DFT results

Cs2TiCl6 (Fm-3m) | r2SCAN+rVV10 | average volume per atom 29.0 A^3/atom [experimental value: volume = 29.64 Å³/atom (diffraction)]
monoclinic WHfRbCsB2O9 (C2) | DFT (r2SCAN) | formation enthalpy -2.72 eV/atom